First-principles data

According to GGA-PBE, tetragonal lithium indate (space group P4/nmm, no. 129) has a calculated energy band gap of 1.24 eV. Experimentally, LiInO2 (tetragonal, I41/amd) has a band gap of 4.0 eV (powder, UV-vis diffuse reflectance).